We ran r²SCAN on Co2LiNaO4 (No. 166) (1:1 superlattice) (remark: doubtful: two programs disagree under PBEsol) and found that its c-axis lattice thermal conductivity at 300 K is 7.107 W/mK.
When CaSe2 (No. 15) is calculated with SOGGA11-X, the calculated lowest direct band-gap energy E_dir is 3.321 eV.
We ran HISS on Cd5HgS4Te2 (No. 146) and found that its volume is 28 Å3/atom.
When Cu2MgSiS2Se2 (No. 42) is calculated with DFT-LDA, the hole effective mass m_h* harmonically averaged over directions is 0.423 m₀.
We ran MGGAC on ZnSiAs2 (No. 160) and found that its density of states N(E) averaged over approximately E_F ± 0.2 eV is 0.038 states/eV per atom.
When MgHfO3 (C2/m) is calculated with r²SCAN, the calculated density is 6.639 g/cm³, the mean nearest-neighbour distance is 1.994 Å, the unit-cell parameter a is 11.74 Å, the lattice constant b is 3.495 Å, the unit-cell edge length c is 6.179 Å and the lattice angle β of the conventional cell is 98.14 deg.
We ran SevenNet-l3i5 (machine-learned potential) on Cs2KRbAu2P2 (Pm) (at 4 GPa) (remark: without LO-TO splitting) and found that its ω_max(Γ) is 327 cm^-1.
When SrRbH2F (No. 123) (at the lattice parameters of RbCaH2F) is calculated with DFT-LDA, the calculated lowest direct band-gap energy E_dir is 1.730 eV.
When CsCl-type PdCu is calculated with r²SCAN, the density of states N(E) averaged over approximately E_F ± 0.4 eV is 1.065 states/eV per atom.
We ran GGA-PBEsol on LiCsSO4 (No. 216) and found that its volume is 17 Å3/atom. When LiCsSO4 (Pnma) is measured, the volume is 16.25 Å³/atom (diffraction).
When Pt2SnHfSe8 (No. 10) (+2.4% [100] uniaxial strain, lateral dimensions fixed) is calculated with N12-SX, the calculated E_gap is 0.9 eV.
When 4H-SiC is calculated with GFN1-xTB (tight binding), the volume is 11 Å3/atom. Experimentally, SiC (R3m) has a volume of 10.33 Å³/atom (diffraction).
We ran SevenNet-0 (machine-learned potential) on AlNi4CuP (No. 123) and found that its E_f is -0.5 eV per atom.
When antiperovskite PbSr3O (No. 221) (under biaxial strain of +2% in the (110) plane, other dimensions fixed) is calculated with r²SCAN, the E_strain is 7.893 meV atom⁻¹ and the direction-averaged in-plane stress σ_ip (positive for tension) is 2.182 GPa.
We ran HSE on LuRb3BrCl5 (No. 1) and found that its E_f is -2.2 eV per atom.
We ran MACE-MPA-0 (machine-learned potential) on TlFe6Ge (No. 123) (remark: without LO-TO splitting) and found that its ω_max(Γ) is 224 cm^-1.
We ran r²SCAN on Sn3Ge2Si3 (P3m1) and found that its minimum optical phonon frequency ω_min at the Γ point (imaginary modes negative) is 36.49 cm^-1.
We ran AM05 on IrTi5 (No. 123) and found that its volume is 16 Å3/atom.
We ran r²SCAN on In2O3 (No. 12) ([100] axis strained uniaxially by +3%) and found that its E_strain is 2.043 meV atom⁻¹ and its axial stress under uniaxial loading (tensile positive) is 0.957 GPa.
When TlSbTe2 (No. 160) is calculated with DFT-LDA, the minimum optical phonon frequency ω_min at the Γ point (imaginary modes negative) is 49.36 cm^-1.
When RhMgSb (No. 216) is calculated with HSE, the volume is 20 Å3/atom.
We ran MACE-MPA-0+D3(BJ) (machine-learned potential) on AgCuS4O10 (No. 2) and found that its arithmetic mean of the Voigt and Reuss shear moduli is 7.76 GPa, its Hill-averaged Young's modulus is 20.83 GPa and its Voigt-Reuss-Hill Poisson ratio ν_VRH is 0.341.
We ran rev-vdW-DF2 on Au4Cs6BrCl (No. 139) and found that its bulk modulus is 15 GPa.
We ran MS1 on PdSrO3 (No. 186) and found that its volume is 14 Å3/atom.